yttrium tantalate in P2₁ by DFT-PBEsol => computed minimum vertical band gap 3.324 eV; vs experiment: YTaO4 (C2/c): optical gap = 5.0 eV (single crystal, absorption edge from Tauc plots of polarized transmittance)
CsRb₃IrCuC₄ in P3m1, (11-20) face, film thickness 5.5 Å by DFT-HSE06 => computed minimum vertical band gap 0.501 eV
In₂NP, slab cut parallel to the (100) plane, about 8 Å thick, orientation given in the ordered crystal's axes, with antimony in place of the outermost phosphorus by r2SCAN+D4 => computed minimum vertical band gap 1.272 eV
rock-salt magnesium oxide, (001) face, film thickness 12.6 Å by DFT-HSE06 => computed minimum vertical band gap 4.983 eV; vs experiment: bulk MgO (Fm-3m): band gap = 7.8 eV (direct)
aluminum tantalate in C2/m, (100) face, film thickness 5.8 Å by HSE06@PBE => computed minimum vertical band gap 6.332 eV
GeSiCSn in R3m, (11-20) face, film thickness 3.8 Å by DFT-PBEsol => computed minimum vertical band gap 0.915 eV
Te₂GeO₆ in P2₁/c, (010) face, film thickness 13.8 Å by HSE06@PBE => computed minimum vertical band gap 4.022 eV
barium disulfide in Cmcm, (001) face, film thickness 12.0 Å by DFT-PBEsol => computed minimum vertical band gap 1.608 eV